{"compound": "Na2MoO4", "space_group": "Fd-3m", "method": "DFT-r2SCAN", "average volume per atom [A^3/atom]": 13.3, "lab value": "volume 13.50 Å³/atom (298 K, diffraction)"}
{"compound": "LuCuAsO", "space_group": "P4/nmm", "method": "DFT-r2SCAN", "average volume per atom [A^3/atom]": 15.7}
{"compound": "Mn3OF5", "space_group": "C2/m", "method": "r2SCAN+U", "average volume per atom [A^3/atom]": 12.5}
{"compound": "AgHg2GaS4", "space_group": "Pmn21", "method": "r2SCAN+rVV10", "average volume per atom [A^3/atom]": 23.4}
{"compound": "S phase (MgCuAl2)", "method": "DFT-r2SCAN", "average volume per atom [A^3/atom]": 16.2, "lab value": "volume 16.55 Å³/atom (diffraction)"}
{"compound": "4H-PbI2", "space_group": "P63mc", "method": "HSE06+D3", "average volume per atom [A^3/atom]": 40.3, "lab value": "volume 41.84 Å³/atom (diffraction)"}
{"compound": "AgCuZnGeTe4", "space_group": "I-4", "method": "DFT-r2SCAN", "average volume per atom [A^3/atom]": 28.8}
{"compound": "Y5BiP4", "space_group": "I4/m", "method": "r2SCAN+rVV10", "average volume per atom [A^3/atom]": 24.4}
{"compound": "Mg4CdTe5", "space_group": "P3m1", "method": "r2SCAN+rVV10", "average volume per atom [A^3/atom]": 33.7}
{"compound": "TlTiSbO6", "space_group": "P312", "method": "r2SCAN+U+rVV10", "average volume per atom [A^3/atom]": 12.2}
{"compound": "HfSn", "space_group": "P2_13", "method": "DFT-PBEsol", "average volume per atom [A^3/atom]": 21.9, "lab value": "volume 21.88 Å³/atom (diffraction)"}
{"compound": "PtTe", "space_group": "R-3m", "method": "vdW-DF-cx", "average volume per atom [A^3/atom]": 22.6, "lab value": "volume 22.65 Å³/atom (diffraction)"}
{"compound": "RbGa3", "space_group": "I-4m2", "method": "r2SCAN+rVV10", "average volume per atom [A^3/atom]": 24.2}
{"compound": "Hf2MnIr", "space_group": "Fm-3m", "method": "DFT-r2SCAN", "average volume per atom [A^3/atom]": 16.5}
{"compound": "Tc2Fe3Ga3", "space_group": "Immm", "method": "DFT-r2SCAN", "average volume per atom [A^3/atom]": 13.3}
{"compound": "Ca6MnAl(BO3)6", "space_group": "P-1", "method": "r2SCAN+U", "average volume per atom [A^3/atom]": 10.5}
{"compound": "AsPO5", "space_group": "P2_12_12_1", "method": "DFT-r2SCAN", "average volume per atom [A^3/atom]": 11.3, "lab value": "volume 11.14 Å³/atom (diffraction)"}
{"compound": "TiVMoSe4", "space_group": "Cm", "method": "DFT-r2SCAN", "average volume per atom [A^3/atom]": 19.1}
{"compound": "HgTeO4", "space_group": "P2/c", "method": "DFT-HSE06", "average volume per atom [A^3/atom]": 14.9}
{"compound": "CsRuSe2", "space_group": "C2/c", "system": "non-spin-polarized", "method": "DFT-r2SCAN", "average volume per atom [A^3/atom]": 31.9}
{"compound": "SO3", "space_group": "P2_1/c", "method": "r2SCAN+rVV10", "average volume per atom [A^3/atom]": 12.7, "lab value": "volume 13.78 Å³/atom (diffraction)"}
{"compound": "TiGeO4", "space_group": "I41/amd", "method": "DFT-r2SCAN", "average volume per atom [A^3/atom]": 10.5}
{"compound": "AsClF2", "space_group": "Ama2", "method": "HSEsol", "average volume per atom [A^3/atom]": 25.4}
{"compound": "Dy3Mg8", "space_group": "R-3m", "method": "DFT-r2SCAN", "average volume per atom [A^3/atom]": 24.6}